We ran PBEsol on tetragonal MoNi4(101) (space group I4/m) (slab thickness = 6.0 Å) and found that its calculated band gap is 0.00 eV. Experiment gives bulk MoNi4 (I4/m) a band gap of 0 eV (metallic, no gap).